DFT results

orthorhombic Ge2O8TiZr (space group Imm2, No. 44) (same cell size and shape as Hf2ZrTiO8) was studied in HSE06, where its calculated smallest direct gap equals 2.741 eV.
monoclinic CsKO2Pd (space group C2/m, No. 12) was studied in HSE06, where its calculated smallest direct gap equals 3.335 eV.
Within r2SCAN+D3(BJ), As2Se3 (space group P-3m1) (+2.4% biaxial strain in the (0001) plane, other dimensions held) is found to have a calculated smallest direct gap of 0.642 eV. Measurements on unstrained As2Se3 (phase not stated) find a smallest direct gap of 2.2 eV (single crystal, optical absorption and photoconduction).
tetragonal MgGa2Se4 (magnesium gallium selenide) (space group P-42m, No. 111) was studied in revPBE0, where its calculated smallest direct gap equals 2.993 eV. Measurements on MgGa2Se4 (defect chalcopyrite-like, tetragonal, I-4) find a band gap of 2.96 eV (powder, 300 K, UV-Vis-NIR diffuse reflectance).
HfSi2GeO8 (space group Cmmm) was studied in mBJ, where its calculated smallest direct gap equals 4.844 eV.
Within PBEsol, tetragonal ordered SrI0.5Br1.5 (space group P-4m2, No. 115) is found to have a calculated smallest direct gap of 3.690 eV.
SiC (space group P42/mnm) was studied in HSE06, where its calculated smallest direct gap equals 3.893 eV. In the lab, SiC (3C, F-43m) shows a smallest direct gap of 6.0 eV (298 K).
LaSF (space group R-3m) was studied in PBEsol, where its calculated smallest direct gap equals 3.011 eV. When LaSF (P4/nmm) is measured, the band gap is 2.71 eV (powder, diffuse reflectance).
Within HSE06, rhombohedral C2SiTi (space group R3m, No. 160) ((0001) plane strained biaxially by +2%) is found to have a calculated smallest direct gap of 1.935 eV, an energy relative to the unstrained cell of 12.05 meV/atom and a mean in-plane stress, positive in tension of 8.052 GPa.
Within HSE06+D3(BJ), SiP (space group P-3m1) is found to have a calculated smallest direct gap of 2.639 eV. As measured, SiP (Cmc21) has a band gap of 1.71 eV.
Within rev-vdW-DF2, HfSnS4 (space group P-3m1) (+1.5% biaxial strain in the (0001) plane, other dimensions held) is found to have a calculated smallest direct gap of 1.593 eV.
Within SCAN+rVV10, cubic Ba2O6SrW (space group Fm-3m, No. 225) is found to have a calculated smallest direct gap of 3.273 eV.
Within PBEsol+U, monoclinic LiS3V (space group Cm, No. 8) is found to have a calculated smallest direct gap of 1.435 eV.
rhombohedral Ag3K2NaSb2 (space group R-3m, No. 166) was studied in DD-RSH-CAM, where its calculated smallest direct gap equals 1.601 eV.
rhombohedral HfS6Sn2 (space group R-3, No. 148) (at 0.5 GPa) was studied in HSE06+D3(BJ), where its calculated smallest direct gap equals 1.836 eV.
monoclinic BiInS3 (space group P2_1/m, No. 11) (+1.6% equibiaxial strain in (010), other strain components zero) was studied in DD-RSH-CAM, where its calculated smallest direct gap equals 2.407 eV. When BiInS3 (Pnma) is measured, the band gap is 1.3 eV (film, 500 nm, optical absorption).